First-principles data

Formula; Space group; Case; Method; Remark; Result; observed
tetragonal Pb₃Mg₂Se₅; No. 139; +1.6% strain along [100], no Poisson relaxation; PET-OMat-S (machine-learned potential); -; "E_strained − E_unstrained 1.622 meV/atom; σ_uniaxial (tensile > 0) 1.190 GPa"; -
Ga5PAs4; I-4m2; -; AM05; doubtful: it includes the strain energy of another functional's geometry; formation energy per atom -0.35 eV atom⁻¹; -
trigonal Cd₃Se₂Te; No. 156; (0001) biaxial strain, ε = +1%; B3LYP; -; calculated minimum direct band gap 1.162 eV; -
orthorhombic GeSi₃; No. 44; (010) biaxial strain, ε = +1%; PBEsol; -; "lattice parameter a 3.913 Å; unit-cell edge length b 12.74 Å; c-axis lattice parameter 6.768 Å; volumetric mass density 3.088 g/cm³; average distance from each atom to its closest neighbor 2.379 Å; smallest first-neighbour distance of germanium 2.404 Å"; -
orthorhombic VTiO₄; No. 65; -2.4% (100) biaxial strain, out-of-plane dimension fixed; PBE+U; -; magnetic moment per atom 0.17 μB per atom; -
cubic Cd₂RhW; No. 225; -; PBEsol; -; formation energy per atom 0.67 eV atom⁻¹; -
hexagonal MoTiTe₄; No. 187; under +1.5% shear between [11̄00] and [112̄0]; rev-vdW-DF2; -; "average distance from each atom to its closest neighbor 2.752 Å; smallest first-neighbour distance of molybdenum 2.741 Å; longest center-to-vertex distance in the Mo coordination polyhedron 2.753 Å"; -
Hg2SSe; Cm; +1.6% biaxial strain in the (010) plane; PET-OMAD-S (machine-learned potential); -; V/N 27.4 Å³ per atom; -
Be5Sc; P6/mmm; -; PET-MAD-S 1.6 (machine-learned potential); -; V/N 10.4 Å³ per atom; -
WMoS4; P-6m2; +0.5% biaxial strain in the (0001) plane; PBE; -; CBM effective mass 0.58 m_0; -
monoclinic InCu₂ScO₄; No. 10; (001) biaxial strain, ε = +1%; SevenNet-0 (machine-learned potential); -; V/N 13.9 Å³ per atom; -
rhombohedral NaNCO; No. 160; -; PBE; -; V/N 14.9 Å³ per atom; volume = 13.93 Å³/atom (diffraction)